First-principles data

Formula	Symmetry	Case	Theory	Remark	Highest Γ-point phonon frequency [cm⁻¹]	expt.
SrGa2P2	P63/mmc, No. 194	-	vdW-DF-C09	without LO-TO splitting	315	-
AlZr	P-6m2, No. 187	-	PET-MAD-S 1.6 (machine-learned potential)	without LO-TO splitting	329	-
HgMgTe2	P63mc	-	MACE-MPA-0 (machine-learned potential)	without LO-TO splitting	244	-
B20 CoSi	P213	+3% shear strain between [001] and [110]	MACE-MPA-0+D3(BJ) (machine-learned potential)	without LO-TO splitting	449	unstrained CoSi (P213): highest zone-centre phonon 420 cm⁻¹ (single crystal, infrared reflectivity)
Pb3VMnO8	R3m	-	SevenNet-0 (machine-learned potential)	without LO-TO splitting	829	-
GeHf5N8	Pm, No. 6	-	PET-MAD-S 1.6 (machine-learned potential)	without LO-TO splitting	861	-
Nb4CrC2N3	P-6m2, No. 187	-	PET-OMat-S (machine-learned potential)	without LO-TO splitting	676	-
Al5PAs3Sb	Cm, No. 8	-	PET-MAD-S 1.6 (machine-learned potential)	without LO-TO splitting	402	-
NbTeF2	P4/mmm, No. 123	(001) in-plane biaxial strain of +1.2%	DFT-PBEsol	without LO-TO splitting	483	-
rock-salt AlAs	-	-	DFT-PBE	without LO-TO splitting	175	AlAs (zinc blende, F-43m): highest zone-centre phonon 363 cm⁻¹ (Raman)
Sr2ZrSnO6	P4/m, No. 83	-	MACE-MPA-0 (machine-learned potential)	without LO-TO splitting	702	-
SiGe	P21/m, No. 11	+2.4% biaxial strain parallel to (001), zero out-of-plane strain	DFT-PBE	without LO-TO splitting	454	Si0.5Ge0.5 (diamond-type random alloy, Fd-3m): highest zone-centre phonon 490 cm⁻¹ (film, 300 K, Raman scattering)
α-NaAlO2	R-3m, No. 166	keeping the CuAlO2 lattice	DFT-PBE	without LO-TO splitting	796	-
wurtzite CdSe	P63mc	-	DFT-PBEsol	without LO-TO splitting	186	-
hexagonal Ge2Sb2Te5	-	-	DFT (LDA)	without LO-TO splitting	171	Ge2Sb2Te5 (alloy, P-3m1): highest zone-centre phonon 173.4 cm⁻¹ (Raman scattering at 633 nm)
Ge2PBr	-	free-standing 2D crystal, biaxially strained in plane by -2%	DFT-PBEsol	without LO-TO splitting	376	-